First-principles data

crystal & symmetry & system & experiment & theory & remark & result \\
\hline
willemite-II Si3N4 & I-43d & - & Si3N4 (amorphous): band gap 5.0 eV (stoichiometric) & PBEsol & - & theoretical widest gap near the Fermi level 3.905 eV; theoretical gap between filled and empty levels 3.905 eV \\
NiFe & - & (101) slab, ~10 Å thick ({111} of the parent cubic lattice), outermost Fe replaced by Al & - & PBEsol & - & mean distance to the nearest neighbour 2.450 Å; height between the outermost atoms 8.322 Å; distance from a replaced site to the nearest atom of the rest of the film 2.482 Å \\
t-HfO$_{2}$ & - & substitutional Ti impurity at the Hf site (Ti$_\text{Hf}$), -3% (001) epitaxial strain, dopant fraction 1/8 & undoped HfO2 (phase not stated): band gap 5.78 eV & HSE06 & - & theoretical widest gap near the Fermi level 5.029 eV; theoretical gap between filled and empty levels 5.029 eV \\
ordered Sc$_{0.75}$Al$_{0.25}$N & R$\bar{3}$m, No. 166 & neutral Al vacancy defect (Vac$_\text{Al}$), vs. pure elements, 32 atoms/cell & - & r2SCAN+D3(BJ)-ATM & doubtful & formation energy 8.73 eV \\
Mg2CdZnS2O2 & Pm & - & - & SevenNet-0 (machine-learned potential) & - & volume 17.8 Å³ per atom \\
TaW$_{2}$N$_{3}$(11$\bar{2}$0) & P$\bar{6}$m2, No. 187 & slab thickness = 8.7 Å & - & PBE & - & surface energy 1.89 J/m² \\
Janus PtSSe & - & neutral Cu in an interstitial position (Cu$_\text{i}$), vs. pure elements, 27 atoms/cell & - & PET-MAD-S 1.6 (machine-learned potential) & doubtful: it includes the strain energy of another functional's geometry & formation energy 1.55 eV \\
HfZrGe$_{2}$O$_{8}$ & I$\bar{4}$, No. 82 & neutral Ge vacancy defect (Vac$_\text{Ge}$) (site 1 of 2), periodic cell with 24 atoms & - & PBE & - & mean outward shift of the defect site's first shell of neighbours 0.185 Å; largest shift of a host atom 0.198 Å \\
MoSSe & Imm2, No. 44 & - & - & SCAN & doubtful & mean electron effective mass 0.54 electron masses \\
rock salt AgCl(001) & - & slab thickness = 11.2 Å & AgCl (Fm-3m): ionisation energy 7.55 eV (UPS) & PBE+D3 & - & ionization potential 5.61 eV \\
LiHS & Pmc2$_{1}$, No. 26 & - & a = 6.149, b = 3.938, c = 7.834 Å (diffraction, on the paper's own axes) & PBEsol & - & lattice constant a 6.109 Å; lattice constant b 3.865 Å; lattice constant c 7.725 Å \\
ZrTiNbN$_{3}$ & Imm2, No. 44 & - & - & PBEsol & - & density of states within about 0.4 eV of the Fermi level 0.404 states/eV per atom \\
TiPtSi$_{2}$(100) & Pmn2$_{1}$, No. 31 & slab thickness = 8.0 Å & - & LDA & doubtful: it includes the strain energy of another functional's geometry & surface energy 1.52 J/m² \\
Hf$_{2}$NbTi$_{3}$C$_{6}$ & C2/m, No. 12 & neutral C vacancy defect (Vac$_\text{C}$) (next to 2 Hf, 1 Nb and 3 Ti), periodic cell with 24 atoms & - & r²SCAN & - & density of states within about 0.4 eV of the Fermi level 0.242 states/eV per atom \\
rutile (TiO$_{2}$) & - & substitutional Nb impurity at the Ti site (Nb$_\text{Ti}$), 1 in every 8 substituted & undoped TiO2 (rutile, P42/mnm): band gap 3.0 eV & LDA+U & doubtful: the moment doesn't fit the electron count, so bands are partly filled on this k-mesh & theoretical widest gap near the Fermi level 2.012 eV; theoretical gap between filled and empty levels 0.000 eV \\
BAlN$_{2}$ & Pmn2$_{1}$, No. 31 & - & - & PBEsol & - & lattice constant a 2.822 Å; lattice constant b 5.044 Å; lattice constant c 4.502 Å; density 3.411 g/cm³; mean distance to the nearest neighbour 1.636 Å; shortest distance between two atoms 1.545 Å \\